Simulation summary

[r2SCAN] CaHfIr (P4/nmm), (100) surface, 11.2 Å film: work function Φ = 3.27 eV
[vdW-DF3-opt1] BaMg2PtAu (I4mm), (100) surface, 8.7 Å film: work function Φ = 3.41 eV
[HISS] Ge1 Mn2 (P6_3/mmc, #194), (10-10)-oriented surface, 10.7 Å film (remark: doubtful): work function Φ = 4.06 eV
[r2SCAN+D3(BJ)-ATM] Ag1 Ca1 La1 Y1 (P4mm, #99), (110)-oriented surface, 5.1 Å film: work function Φ = 2.76 eV
[LDA] Mo1 Ni1 Ru1, slab model of the (010) surface, about 8 Å thick (on the ordered crystal's own axes), with Co for the outermost Ni: work function Φ = 4.84 eV
[PBEsol] Fe1 Pd1 Rh1 Zn1 (F-43m, #216), (110)-oriented surface, 8.4 Å film: work function Φ = 4.83 eV
[r2SCAN] Hg1 Tl1, slab model of the (110) surface, about 11 Å thick, with Li for the outermost Hg: work function Φ = 3.41 eV
[HSE06] Hf1 Ni1 Rh1 Zn1 (I-4m2, #119), (100)-oriented surface, 8.1 Å film: work function Φ = 4.21 eV
[HSE06] Co1 Cu3 Ni1, slab model of the (11-20) surface, about 7 Å thick (remark: doubtful): work function Φ = 4.23 eV
[r2SCAN] Hf2Zr3N5 (I4/mmm), (110) surface, 9.1 Å film: work function Φ = 1.93 eV
[rMS-RPBEl] Cu2 Ni2 Ru1 (R-3m, #166), (11-20)-oriented surface, 6.4 Å film (remark: doubtful): work function Φ = 4.29 eV
[PBEsol+SOC] MnFe4Ni5 (P4/m), (110) surface, 3.9 Å film: work function Φ = 4.32 eV
[LDA] trivanadium tetrasulfide (C2/m, #12), (010)-oriented surface, 7.9 Å film (remark: not the ground state): work function Φ = 5.09 eV
[MS0] Y2C (Fd-3m), (001) surface, 10.2 Å film: work function Φ = 2.84 eV; vs experiment: Y2C (R-3m): work function = 2.9 eV (polycrystal, photoelectron spectroscopy)
[HSE06] SrMgAg, (100) film, about 8 Å thick (on the ordered crystal's own axes), with Au for the outermost Ag: work function Φ = 3.43 eV
[optB86b-vdW] Al1 Cu1 Ir1 Ni1, slab model of the (110) surface, about 8 Å thick, with Pt for the outermost Al: work function Φ = 5.41 eV
[r2SCAN] Cu5 Sb1 (C2/m, #12), (010)-oriented surface, 5.6 Å film: work function Φ = 4.56 eV
[r2SCAN+SOC] Nb2 Ru3 Ti1 (P4/mmm, #123), (110)-oriented surface, 4.3 Å film: work function Φ = 4.39 eV
[PBEsol] Mo2 S6 Ta1 (Cm, #8), 2D sheet, 2 layers: work function Φ = 5.90 eV
[PBEsol] Al1 W1 (P4/nmm, #129), (001)-oriented surface, 11.6 Å film: work function Φ = 3.71 eV
[WC] Ca4ZnAl (P4/mmm), (110) surface, 7.8 Å film: work function Φ = 3.03 eV
[PBEsol] CsIrS2 (P63/mmc), (11-20) surface, 3.8 Å film (remark: doubtful): work function Φ = 2.45 eV
[HSE06] MoPt (Pmma), (110) surface, 4.6 Å film: work function Φ = 4.80 eV
[r2SCAN+rVV10] Cu1 Mn1 Sr1 Te3 (P2_1/m, #11), (010)-oriented surface, 6.2 Å film: work function Φ = 4.16 eV